Computed values

wolframite-type MgWO4 (space group P2/c), +1.5% [100] uniaxial strain
functional: GGA-PBEsol
remark: without LO-TO splitting
highest optical phonon frequency at Γ: 896 1/cm
experiment: unstrained MgWO4 (P2/c): highest zone-centre phonon 917 cm⁻¹ (Raman spectroscopy)

Co-Hg compound Co5Hg (space group Cmmm)
functional: r²SCAN
remark: without LO-TO splitting
highest optical phonon frequency at Γ: 247 1/cm

SnMg2F6 (space group P-62m), +0.5% uniaxial strain along [0001]
functional: GGA-PBEsol
remark: without LO-TO splitting
highest optical phonon frequency at Γ: 454 1/cm

cadmium antimonide CdSb2 (space group P-3m1)
functional: LDA
remark: without LO-TO splitting
highest optical phonon frequency at Γ: 134 1/cm